DFT (PBEsol) predicts that K3Li3PAs in R3m (+1.6% biaxial strain in the (0001) plane) has an εzz (z normal to the (0001) plane) of -0.957 %.
BLYP predicts that BaSrTi2O6 in Pm has a direction-averaged hole mass mh (harmonic mean) of 1.528 m₀.
r2SCAN meta-GGA predicts that InBPSb in R3m has a calculated direct gap Eg,dir of 0.804 eV.
PET-OMat-S (machine-learned potential) predicts that CdZn5As4 in P-42m, #111 has a heat of formation of 0.04 eV atom⁻¹.
GLLB-SC predicts that Ba4InNbO8 in C2/m, #12 (at 12 gigapascals) (remark: doubtful) has an effective mass of electrons of 1.93 m₀.
PET-OMAD-S (machine-learned potential) predicts that SrCd2PAs in P4mm, #99 has a min. optical phonon freq. at Γ (imag. as negative) of 60.39 cm⁻¹.
PET-MAD-S 1.6 (machine-learned potential) predicts that Zr2HfCN2 in I4/mmm has a min. optical phonon freq. at Γ (imag. as negative) of 143.9 cm⁻¹.
r2SCAN+rVV10 gives InAlO3 in R3m, #160 ((11-20) biaxial strain, ε = -1%) an E_strained − E_unstrained of 2.349 meV/atom and an average in-plane stress (σxx + σyy)/2 (tensile > 0) of -3.312 GPa.
DFT (PBE) gives PtNiSi2 in P21, #4 ((001) biaxial strain, ε = +1%) a density of states within about 0.4 eV of the Fermi energy of 0.302 states/eV per atom and an average in-plane stress (σxx + σyy)/2 (tensile > 0) of 1.663 GPa.
GFN1-xTB (tight binding) predicts that Mo4SSe7 in P3m1, #156 ((0001) biaxial strain, ε = +1%) (remark: doubtful: it relaxed to a cell whose proportions differ from the given one's by over 8%) has an effective mass of electrons of 0.88 m₀.
DFT (PBEsol) gives LaZn in Pm-3m, #221 a density of states within about 0.2 eV of the Fermi energy of 1.009 states/eV per atom, an average electron speed at the Fermi level of 4.270 10⁵ m/s, a Hill-averaged shear modulus GH of 26.86 GPa, a Hill Young's modulus EH of 68.99 GPa, a c11 of 73.63 GPa and a c12 of 43.11 GPa.
r2SCAN meta-GGA gives WC-type NbN in P-6m2 (+2.4% biaxial strain in the (10-10) plane) a density of states within about 0.2 eV of the Fermi energy of 0.068 states/eV per atom.
GLLB-SC predicts that SnSi2O6 in C2 has a calculated band gap of 6.28 eV.
HSE06 hybrid DFT predicts that Sn2ZnS2Se in P3m1, #156 has a calculated direct gap Eg,dir of 2.485 eV.
DFT (PBEsol) gives Ta3Si3C5 in Cm, #8 (ε_biax = +3% in the (001) plane, all other strains zero) a density of states within about 0.4 eV of the Fermi energy of 0.222 states/eV per atom, an E_strained − E_unstrained of 34.43 meV/atom and an average in-plane stress (σxx + σyy)/2 (tensile > 0) of 16.22 GPa.
Experimentally, WS2 (single layer, P63/mmc) has a hole mass of 0.39 m_e (monolayer, film, 300 K, parabolic fit of ARPES bands). PBE+D3(BJ) gives 3R-tungsten(IV) sulfide (ε_biax = -3.6% in the (0001) plane, all other strains zero) a direction-averaged hole mass mh (harmonic mean) of 0.754 m₀, an E_strained − E_unstrained of 47.73 meV/atom and an average in-plane stress (σxx + σyy)/2 (tensile > 0) of -13.03 GPa.
MACE-MPA-0 (machine-learned potential) predicts that Ti2N2O in Cmc21, #36 has a min. optical phonon freq. at Γ (imag. as negative) of 80.09 cm⁻¹.
revPBE gives WSe3 in P6/mmm a density of states within about 0.4 eV of the Fermi energy of 0.696 states/eV per atom.
PET-OMat-S (machine-learned potential) gives defect chalcopyrite CdAl2Te4 in I-4, #82 ((001) biaxial strain, ε = +3%) an E_strained − E_unstrained of 5.919 meV/atom and an average in-plane stress (σxx + σyy)/2 (tensile > 0) of 0.853 GPa.
DFT (PBE) predicts that TaNbP2 in Imm2 (+0.8% biaxial strain in the (001) plane) has a calculated band gap of 0.00 eV.
DFT (PBEsol) gives CdZnSeTe in P3m1, #156 a volume per atom of 28.1 A^3/atom.
GFN1-xTB (tight binding) gives 3C-carborundum in F-43m, #216 (uniaxial strain ε = -1% along [001]) an E_strained − E_unstrained of 0.860 meV/atom and a stress along the uniaxial loading direction (positive for tension) of -2.430 GPa.
DFT (PBEsol) gives Cd3MnAs2I2 in P3m1, #156 (ferromagnetic (0001) planes stacked antiferromagnetically) a calculated band gap of 0.00 eV.
DFT (PBE) predicts that GeIn2S2Te2 in I-4m2, #119 has a density of 5.582 g/cc, a mean distance to the closest neighbouring atom of 2.681 Å, a lattice constant a of 5.979 Å, a c-axis length of 10.35 Å and an average In-site bond length (6 nearest neighbors) of 2.904 Å.
PET-OMAD-S (machine-learned potential) gives HfMoN in P3m1, #156 a c44 of 67.90 GPa, a Poisson's ratio (Voigt–Reuss–Hill average) of 0.323, a longitudinal wave speed cL in a polycrystal of 5.427 km s⁻¹, a polycrystalline shear wave velocity of 2.775 km s⁻¹ and an elastic Debye temperature θD of 390.1 K.
DFT-LDA predicts that Co3Cu2 in P-3m1, #164 (uniaxial strain ε = +3.6% along [0001]) has a density of states within about 0.2 eV of the Fermi energy of 0.711 states/eV per atom, a near-EF spin polarization of -52.30 % and a largest atomic spin magnetic moment of 1.629 Bohr magnetons.
optB88-vdW predicts that SbBN2 in R3m, #160 has a density of states within about 0.2 eV of the Fermi energy of 0.224 states/eV per atom and an average electron speed at the Fermi level of 5.053 10⁵ m/s.
DFT (PBEsol) gives Si5Ge2Sn3 in R3m (-3% biaxial strain in the (0001) plane) an average in-plane stress (σxx + σyy)/2 (tensile > 0) of -3.581 GPa.
r2SCAN meta-GGA gives AuIn3 in I4/mmm, #139 a calculated band gap of 0.00 eV.
DFT (PBEsol) gives Ca3In2As4 in Pnnm a volume per atom of 25.1 A^3/atom.
In experiments on BiBr3 (C2/m), the volume is 36.37 Å³/atom (diffraction). PET-OMat-S+D3(BJ) (machine-learned potential) gives bismuth(III) bromide (BiBr3) in C2/m, #12 a volume per atom of 35.4 A^3/atom.
GFN1-xTB (tight binding) predicts that Ga2AlPAs2 in Cm, #8 ((001) biaxial strain, ε = -2%) has a volume per atom of 22.2 A^3/atom.